Task: estimate the LDA result for AuBiSe₂ (space group P3m1).
Answer: density of states N(E) averaged over approximately E_F ± 0.2 eV 0.262 states/eV per atom and Fermi velocity averaged over the Fermi surface 4.199 10⁵ m/s

Task: estimate the MACE-MPA-0 (machine-learned potential) result for Pb₈S₇Se (space group P2/m) ((001)-plane biaxial strain: -1.5%).
Answer: mean atomic volume 27.2 Å3/atom

When NbN (hexagonal epsilon-NbN, P63/mmc) is measured, the shear modulus is 200.5 GPa (ceramic, 300 K, ultrasonic interferometry) and the Poisson's ratio is 0.272 (ceramic, 300 K, ultrasonic interferometry). When NbN (ε, hexagonal, P63/mmc) is measured, the Young's modulus is 480 GPa.
Q: What does PBE give for NbN (space group P6₃mc)?
A: The density of states N(E) averaged over approximately E_F ± 0.2 eV is 0.299 states/eV per atom, the Fermi velocity averaged over the Fermi surface is 3.185 10⁵ m/s, the Voigt–Reuss–Hill shear modulus is 49.56 GPa, the E_Hill is 138.5 GPa, the E − E(WC-type) is 381.9 meV/atom and the ν_VRH is 0.398.

Task: estimate the LDA result for stishovite (SiO₂) (applied [100]–[001] shear of +2.4%).
Answer: mean nearest-neighbour distance 1.749 angstrom, min. O–1NN distance 1.749 angstrom and longest O bond length in the first coordination shell 1.798 angstrom

Q: What does PBE give for NaAg₄Br₅ (space group C2/m) ((001)-plane biaxial strain: +0.8%)?
A: The a-axis length is 13.84 angstrom, the length of lattice vector b is 4.210 angstrom, the c-axis length is 10.09 angstrom, the theoretical density is 5.558 g/cm3, the mean nearest-neighbour distance is 2.901 angstrom and the min. Ag–1NN distance is 2.874 angstrom.

Task: estimate the PBE+D3(BJ)-ATM result for SnZrO₃ (space group R3m) ((0001)-plane biaxial strain: -1%).
Answer: minimum optical phonon frequency ω_min at the Γ point (imaginary modes negative) 137.9 cm^-1, average high-frequency dielectric constant 5.832, static refractive index n(0) averaged over directions 2.415 and birefringence (n_e − n_o) -0.104

Q: What does SevenNet-l3i5 (machine-learned potential) give for Hg₃Zn₂S₃Se₂ (space group R3m) (remark: without LO-TO splitting)?
A: The highest-frequency Γ mode without LO–TO splitting is 294 cm^-1.

Task: estimate the RPBE result for BaPbTi2O6 (space group Amm2).
Answer: hole effective mass (harmonic mean over directions) 1.606 m_0

Q: What does r2SCAN give for Li₂TlPb (space group Fm3̄m)?
A: The mean atomic volume is 21.4 Å3/atom.

Task: estimate the PBE result for Pt₂GeSi (space group Pm).
Answer: mean first-shell distance at the Pt site 2.704 angstrom

Task: estimate the PBE result for HfTi₃O₈ (space group Cm) (remark: doubtful).
Answer: m_e* 2.38 m_0

Task: estimate the revPBE result for Pb2STe (space group C2) (remark: doubtful: it includes the strain energy of another functional's geometry).
Answer: E − E(C2/m ordering) 1.226 meV/atom

As measured, Te (P3121) has a C33 of 70.8 GPa (single crystal), a C44 of 31.4 GPa (trigonal, single crystal), a Poisson's ratio of 0.33 (hexagonal), a longitudinal speed of sound of 2610 m/s (hexagonal, 293 K), a transverse speed of sound of 1.41 km/s (polycrystal, 98% dense, ultrasonic pulse-echo) and a Debye temperature of 153 K (trigonal).
Q: What does PBE give for trigonal Te?
A: The elastic constant C33 is 63.08 GPa, the elastic constant C44 is 28.96 GPa, the ν_VRH is 0.214, the longitudinal wave velocity of the polycrystalline aggregate is 2.581 km/s, the isotropic aggregate V_S is 1.557 km/s and the Debye temperature derived from elastic moduli is 156.6 K.

In experiments on SrBi2Ta2O9 (I4/mmm) at ambient pressure, the volume is 13.85 Å³/atom (diffraction).
Task: estimate the PET-OMat-S (machine-learned potential) result for SrBi2Ta2O9 (space group I4/mmm) (at 6 GPa).
Answer: mean atomic volume 13.2 Å3/atom

Task: estimate the PBEsol result for ZrSiO₄ (space group P2₁) (lattice fixed to that of GeSiO₄).
Answer: mean nearest-neighbour distance 1.732 angstrom and mean distance between the zirconium site and the 4 closest atoms 1.961 angstrom

Q: What does PBEsol give for AgAu₃O₂ (space group R3̄m) ((0001)-plane biaxial strain: +1.5%)?
A: The strain perpendicular to the (0001) plane is -2.329 %.

Q: What does r2SCAN give for Co₂NI (space group P3m1)?
A: The density of states N(E) averaged over approximately E_F ± 0.2 eV is 0.904 states/eV per atom, the Fermi velocity averaged over the Fermi surface is 1.692 10⁵ m/s, the spin polarization ratio near the Fermi energy is -48.09 % and the largest atomic spin magnetic moment is 2.292 μ_B.

Task: estimate the HSE06@PBE result for MgCdZnS₃ (space group P3m1).
Answer: computed energy band gap 2.76 eV

Q: What does PBE give for TiSi₂O₆ (space group C222)?
A: The computed minimum direct band gap is 4.213 eV.

Q: What does PBE give for In₃AlO₆ (space group R3)?
A: The Voigt–Reuss–Hill shear modulus is 72.31 GPa, the E_Hill is 189.0 GPa, the elastic constant C11 is 295.8 GPa, the elastic constant C12 is 140.3 GPa and the elastic constant C13 is 97.89 GPa.

Task: estimate the WC result for CdHgSe2 (space group P-4m2) (-1% biaxial strain in the (001) plane).
Answer: E_strained − E_unstrained 0.596 meV/atom and mean in-plane stress σ_∥ (positive = tensile) -0.350 GPa

Q: What does PBE give for BaCa₃O₄ (space group C2/m) (remark: doubtful)?
A: The m_e* is 0.55 m_0.

In experiments on In (I4/mmm), the volume is 25.49 Å³/atom (diffraction).
Task: estimate the r2SCAN result for In (space group Im3̄m).
Answer: mean atomic volume 26.6 Å3/atom

Q: What does PET-OMat-S+D3(BJ) (machine-learned potential) give for HfSSe (space group P3̄m1)?
A: The elastic constant C44 is 15.70 GPa.

Q: What does r2SCAN give for In₅Al₃N₈ (space group C2/m)?
A: The mean atomic volume is 11.0 Å3/atom.

Q: What does PET-OMat-S+D3(BJ) (machine-learned potential) give for GaAlO₃ (space group Cm) (uniaxially strained by +1.6% along [001], zero transverse strain)?
A: The E_strained − E_unstrained is 2.964 meV/atom and the uniaxial stress (+ tensile, − compressive) is 5.612 GPa.

Q: What does PBE give for SnGe (space group Cm) ((001)-plane biaxial strain: +1%)?
A: The density of states N(E) averaged over approximately E_F ± 0.2 eV is 0.444 states/eV per atom, the E_strained − E_unstrained is 1.410 meV/atom and the mean in-plane stress σ_∥ (positive = tensile) is 0.963 GPa.

Q: What does HSE06 give for Zn₅Se₄Te (space group I4̄m2)?
A: The computed energy band gap is 2.08 eV.

Q: What does optB88-vdW give for PbSi₃C₃Sn (space group P3m1) ((0001)-plane biaxial strain: -0.8%) (remark: doubtful: the k-mesh, or the interpolation on it, may be too coarse)?
A: The density of states N(E) averaged over approximately E_F ± 0.2 eV is 0.196 states/eV per atom.

Experimentally, WP (Pnma) has a volume of 14.39 Å³/atom (diffraction).
Task: estimate the PET-OMat-S (machine-learned potential) result for WP (space group P63/mmc).
Answer: mean atomic volume 18.0 Å3/atom

Q: What does PBEsol give for WPt₆Al₆ (space group Cm)?
A: The density of states N(E) averaged over approximately E_F ± 0.4 eV is 0.402 states/eV per atom.

Experimentally, FeNi (P4/mmm) has a volume of 11.49 Å³/atom (diffraction).
Task: estimate the AM05 result for FeNi (space group Pm3̄m).
Answer: mean atomic volume 11.0 Å3/atom